SevenNet-0 (machine-learned potential) gives orthorhombic niobium molybdenum silicide (NbMo2Si6) [C222] (+2% equibiaxial strain in (001)) (remark: without LO-TO splitting) a highest zone-center phonon of 392 cm⁻¹.
PET-OMAD-S (machine-learned potential) predicts that NbAu2Ag [P4/mmm] (remark: without LO-TO splitting) has a highest zone-center phonon of 193 cm⁻¹.
PBEsol gives MgAl2O4 spinel [Fd-3m] (uniaxial [111] strain of -4.5%) (remark: without LO-TO splitting) a highest zone-center phonon of 773 cm⁻¹. In experiments on unstrained MgAl2O4 (cubic spinel, Fd-3m), the highest zone-centre phonon is 768 cm⁻¹ (single crystal, confocal Raman).
rVV10 predicts that monoclinic BiInSb2S6 [Cm] (remark: without LO-TO splitting) has a highest zone-center phonon of 277 cm⁻¹.
r2SCAN+D3(BJ) gives monoclinic PtS2Cl2 [C2/m] (uniaxial [010] strain of +1.6%) (remark: without LO-TO splitting) a highest zone-center phonon of 459 cm⁻¹.
PET-OMAD-S+D3(BJ) (machine-learned potential) predicts that tetragonal B2GaAl2N5 [I-4m2] (remark: without LO-TO splitting) has a highest zone-center phonon of 1047 cm⁻¹.
HSE06+D3 predicts that trigonal calcium aluminum selenide (Ca2Al2Se5) [P-3m1] (remark: without LO-TO splitting) has a highest zone-center phonon of 477 cm⁻¹.
PET-OMAD-S (machine-learned potential) predicts that FeB [P-6m2] (+0.75% biaxial strain in the (11-20) plane) (remark: without LO-TO splitting) has a highest zone-center phonon of 652 cm⁻¹.
PET-OMat-S+D3(BJ) (machine-learned potential) predicts that monoclinic B2Al2PAs3 [Cm] (remark: without LO-TO splitting) has a highest zone-center phonon of 651 cm⁻¹.
PBEsol gives NbFe2In [Fm-3m] (+1% biaxial strain in the (110) plane) (remark: without LO-TO splitting) a highest zone-center phonon of 255 cm⁻¹.
HSE06 predicts that trigonal BaMgPd2In2 intermetallic [P-3m1] (remark: without LO-TO splitting) has a highest zone-center phonon of 229 cm⁻¹.
MACE-MPA-0 (machine-learned potential) gives monoclinic Ag3SbS2Te2 [C2] (remark: without LO-TO splitting) a highest zone-center phonon of 276 cm⁻¹.
rVV10 gives monoclinic In2Ga2SSe3 [Pm] (-1% equibiaxial strain in (001)) (remark: without LO-TO splitting) a highest zone-center phonon of 283 cm⁻¹.
r²SCAN gives tetragonal titanium niobium silicide (TiNbSi) [P4/nmm] (remark: without LO-TO splitting) a highest zone-center phonon of 386 cm⁻¹.
PET-OMAD-S (machine-learned potential) predicts that orthorhombic Hf2TaMo3 intermetallic [Cmm2] (remark: without LO-TO splitting) has a highest zone-center phonon of 229 cm⁻¹.
PET-OMat-S (machine-learned potential) predicts that trigonal vanadium aluminum carbide (VAlC2) [P3m1] (remark: without LO-TO splitting) has a highest zone-center phonon of 694 cm⁻¹.